LC-ωPBE gives Ge2Sn3 in R3m (+4.5% biaxial strain in the (0001) plane) a calculated min. direct gap of 2.965 eV, a total energy per atom referenced to zero strain of 59.36 meV atom⁻¹ and a ⟨σ∥⟩ (tension positive) of 6.929 GPa.

r²SCAN gives CSi3 in P-4m2 a volume per atom of 15 Å3/atom.

HSE gives Ba2Co3S5 in Cmmm (remark: not the ground state) a volume per atom of 25 Å3/atom.

r²SCAN gives MnRu2Sn in R-3m a volume per atom of 15 Å3/atom.

r²SCAN gives ordered Mg0.25Zn0.75S0.5Se0.5 in R3m (under uniaxial strain of +0.5% in the [0001] direction) a lattice parameter a of 3.941 Å, a lattice constant c of 39.18 Å, a density of 4.183 g/cm³, a mean nearest-neighbour distance of 2.404 Å, a minimum distance from S to its nearest neighbors of 2.337 Å and a distance from sulfur to the furthest atom in its first coordination sphere of 2.459 Å.

r²SCAN predicts that In2BiSbSe4 in P2/m (+1.6% biaxial strain in the (001) plane, other dimensions held) (remark: doubtful) has a total energy per atom referenced to zero strain of 4.423 meV atom⁻¹.

WC gives aluminium thiophosphate (AlPS4) in I-4 a calculated band gap Eg of 2.4 eV.

PET-OMAD-S (machine-learned potential) predicts that InZn5 in P4/mmm has a ΔHf of 0.1 eV/atom.

PET-OMAD-S (machine-learned potential) predicts that Na2HfWO6 in R-3 has a volume per atom of 12 Å3/atom.

WC predicts that ordered HgSn0.5Ge0.5As2 in I-42m has an electronic density of states near the Fermi level (within about 0.4 eV) of 0.212 states/eV per atom.

r²SCAN gives MnCrAl in P4/nmm (remark: without LO-TO splitting) a top zone-centre optical mode of 418 cm^-1.

N12 predicts that Ac2MgO4 in I4/mmm has a lowest Γ-point phonon frequency excluding acoustic modes (imaginary reported as negative) of 61.93 cm^-1.

r²SCAN predicts that NZn in F-43m has a ΔHf of 0.5 eV/atom.

PET-OMat-S (machine-learned potential) predicts that LiGeAs in R3m has a volume per atom of 20 Å3/atom.

GGA-PBEsol predicts that AlAs6BGa4 in P3m1 has a polycrystalline shear modulus in the Voigt-Reuss-Hill approximation of 44.65 GPa, a Young's modulus (Voigt–Reuss–Hill average) of 111.9 GPa, a c11 of 136.3 GPa, a c12 of 46.66 GPa, a c13 of 37.56 GPa and a c33 of 164.1 GPa.

r²SCAN predicts that Al2InN3 in Cc has a volume per atom of 12 Å3/atom.

r2SCAN+rVV10 predicts that GeInScTe3 in C2 has a volume per atom of 29 Å3/atom.

GGA-PBEsol predicts that NbNi2 in Immm (biaxial ε∥ = +2.4%, (001) plane) has a lowest Γ-point phonon frequency excluding acoustic modes (imaginary reported as negative) of 155.8 cm^-1.

LDA gives LiLuNiSn in F-43m (biaxial ε∥ = -2%, (001) plane) (remark: without LO-TO splitting) a top zone-centre optical mode of 408 cm^-1.

PET-OMat-S (machine-learned potential) predicts that AsCuTe in P-3m1 has a ΔHf of 0.0 eV/atom.

HSE gives Heusler NbCo2Al in Fm-3m (+4.5% shear strain between [001] and [110]) (remark: without LO-TO splitting) a top zone-centre optical mode of 339 cm^-1.

r²SCAN predicts that Ca2Co4B4ON in Cmmm (-2.4% uniaxial strain along [100]) (remark: without LO-TO splitting) has a top zone-centre optical mode of 1149 cm^-1.

GGA-PBEsol predicts that CsCl-type CoGa has a volume per atom of 11 Å3/atom. As measured, it has a volume of 11.92 Å³/atom (diffraction).

r²SCAN predicts that Sn2HfGeN4 in Cm (+1% uniaxial strain along [010]) has a distance from germanium to the furthest atom in its first coordination sphere of 1.899 Å and a mean transverse strain ε_trans of -0.154 %.